Computed values

HSE06+D3(BJ) gives W₂ReS₃Se₃ in Cm, no. 8 (remark: doubtful: it includes the strain energy of another functional's geometry) a formation energy per atom of -0.62 eV atom⁻¹.
DD-RSH-CAM predicts that a neutral vacant potassium site in Rb$_{2}$KAt$_{3}$ in P$\bar{3}$m1, no. 164 (cell size N$_{atoms}$ = 24) has a calculated HOMO-LUMO energy gap ΔE$_{HL}$ of 0.000 eV, a total spin moment m$_{s}$ of the cell of 1 μB and a maximum local spin moment of 0.160 μB.
GGA-PBEsol gives copper on the calcium site in K2NiF4-type calcium orthosilicate in I4/mmm, no. 139 (substitution level 1/10) a total spin moment m$_{s}$ of the cell of 1 μB and a maximum local spin moment of 0.488 μB.
r²SCAN gives the Hf$_{4}$C$_{3}$(11$\bar{2}$0) surface in R$\bar{3}$m, no. 166 (film 8.2 angstroms in thickness) a work function of 3.31 eV.
GGA-PBEsol predicts that Ca$_{3}$Ni$_{4}$In$_{4}$ in I$\bar{4}$3m, no. 217 has a bulk modulus K of 75 GPa.
DFT-LDA gives the Sc$_{3}$NiCu$_{2}$(0 1 0) surface in Cmmm, no. 65 (film 13.4 angstroms in thickness) a work function of 3.68 eV.
r²SCAN predicts that CaPtZnAl$_{2}$ in I4mm, no. 107 has a cell length a of 4.150 angstrom, a length of lattice vector c of 11.06 angstrom, a mass per unit volume of 6.184 g/cm³, an average nearest-neighbor distance ⟨d$_{NN}$⟩ of 2.633 angstrom and a shortest interatomic contact of 2.490 angstrom.
MACE-MPA-0 (machine-learned potential) gives Re8CrFeSi6 in I-42m a polycrystalline transverse sound velocity of 2.771 km s⁻¹ and a θ$_{D}$ from the mean sound velocity of 393.8 K.
PET-OMat-S (machine-learned potential) gives Mg4In5Ga in P-1 a bulk modulus K of 42 GPa.
HSE03 predicts that a neutral Li vacancy in a sheet of LiSnBr3 (20-atom cell) (remark: doubtful) has a CBM depth below vacuum of 5.89 eV.
HSE predicts that the Mo$_{2}$Rh$_{2}$Pt$_{5}$(1 0 0) surface in C2/m, no. 12 (film 8.2 angstroms in thickness) has a work function of 4.95 eV.
DFT-LDA predicts that boron on the nitrogen site (next to 3 Mo and 3 V) in V$_{3}$Mo$_{5}$N$_{8}$ in P$\bar{3}$m1, no. 164 (substitution level 1/16) has a density of electronic states g(E) within roughly 0.4 eV on either side of the Fermi level of 0.460 states/eV per atom.
r²SCAN predicts that ZnCdHg$_{3}$STe$_{4}$ in Cm, no. 8 (remark: doubtful: the cell and its end members may not have kept one structure) has an energy of mixing ΔE$_{mix}$ (reference states: Cd$_{2}$Hg$_{3}$STe$_{4}$ and Zn$_{2}$Hg$_{3}$STe$_{4}$, both in space group R3m) of -2.419 meV atom⁻¹.
r²SCAN gives phosphorus on the sulfur site (site 2 of 3) in Cd$_{3}$HgS$_{3}$Te in Pmm2, no. 25 (substitution level 1/12) (remark: doubtful: the k-mesh, or the interpolation on it, may be too coarse) a calculated largest spacing between adjacent energy levels near the Fermi level of 0.403 eV.
In the lab, AgSe2TaO7 (Cmcm) shows a band gap of 3.55 eV (powder, 295 K, diffuse reflectance). DFT-LDA predicts that AgSe2TaO7 in Cmcm has a calculated bandgap energy of 2.09 eV.
r²SCAN gives a neutral native calcium interstitial in CaFeTeO$_{6}$ in P312, no. 149 (cell size N$_{atoms}$ = 27) a maximum displacement of a host atom from its unrelaxed position of 0.280 angstrom.
r²SCAN gives the (001) surface of Au3Cu2 in C2/m (8.9 Å film) (remark: doubtful: the k-mesh, or the interpolation on it, may be too coarse) a work function of 4.86 eV.
HSE predicts that Na$_{2}$AgAsS$_{4}$ in I$\bar{4}$, no. 82 has a calculated bandgap energy of 2.39 eV.
r2SCAN+SOC predicts that SrAuZn2Sn in I4mm has a density of electronic states g(E) within roughly 0.4 eV on either side of the Fermi level of 0.348 states/eV per atom.
WC predicts that a neutral vacant yttrium site in YSc$_{2}$S$_{3}$ in P$\bar{3}$m1, no. 164 (cell size N$_{atoms}$ = 24) has a density of electronic states g(E) within roughly 0.4 eV on either side of the Fermi level of 0.453 states/eV per atom.
revTPSS gives ZrPd$_{5}$Ga in P4/mmm, no. 123 a density of electronic states g(E) within roughly 0.4 eV on either side of the Fermi level of 0.207 states/eV per atom.
DFT-LDA predicts that NbWSiC$_{3}$ in P3m1, no. 156 has a density of electronic states g(E) within roughly 0.4 eV on either side of the Fermi level of 0.435 states/eV per atom.
r2SCAN+rVV10 predicts that the YPtNi(10$\bar{1}$0) surface in P$\bar{6}$2m, no. 189 (film 17.6 angstroms in thickness) has a density of electronic states g(E) within roughly 0.2 eV on either side of the Fermi level of 0.617 states/eV per atom.
TASK gives Ru$_{3}$IrS$_{8}$ in R$\bar{3}$, no. 148 a density of electronic states g(E) within roughly 0.4 eV on either side of the Fermi level of 0.314 states/eV per atom.